Formula, Symmetry, System, Functional, Mean atomic volume [A^3/atom], measured
Rb4PtPdF12, "R-3m, no. 166", -, rev-vdW-DF2, 17.5, -
GeSiO4, P-6m2, at 8 GPa, rigid-ion Morse (force field), 17.8, -
Cs3RbF4, "Cmmm, no. 65", -, PET-MAD-S 1.6 (machine-learned potential), 26.0, -
GeSi2O6, "C222, no. 21", +1% uniaxial strain along [001], DFT-r2SCAN, 14.5, -
VNbO4, Cmmm, spins alternating (010) planes, DFT-PBEsol, 10.8, -
In2GaAl3P6, "P-4m2, no. 115", -2% biaxial strain in the (110) plane, GFN1-xTB (tight binding), 22.6, -
dhcp Co, P63/mmc, -, DFT-PBEsol, 10.3, "Co (Fm-3m): volume = 11.13 Å³/atom (291 K, diffraction)"
Mg2C, "Fm-3m, no. 225", -, DFT-r2SCAN, 13.2, -
Zr3TiGaAl3, "Pm, no. 6", -, DFT-PBE, 18.5, -
CoAuCu, "P3m1, no. 156", -, MACE-MPA-0 (machine-learned potential), 14.0, -
ZnCo, "Pm-3m, no. 221", -, DFT-r2SCAN, 11.7, -
Sr2SnPbO6, "Fm-3m, no. 225", -, DFT-r2SCAN, 14.3, -
K2NiO2, "I4/mmm, no. 139", -1.2% biaxial strain in the (001) plane, DFT-PBEsol, 19.0, unstrained K2NiO2 (I4/mmm): volume = 20.06 Å³/atom (diffraction)
hcp Ag, -, -0.75% biaxial strain in the (0001) plane, DFT-PBE, 17.7, unstrained Ag (P63/mmc): volume = 17.81 Å³/atom (diffraction)
ZrTi2NbSi8, Pmm2, -, MACE-MPA-0 (machine-learned potential), 15.1, -
InGaAlAs3, "P3m1, no. 156", -, SevenNet-0 (machine-learned potential), 25.6, -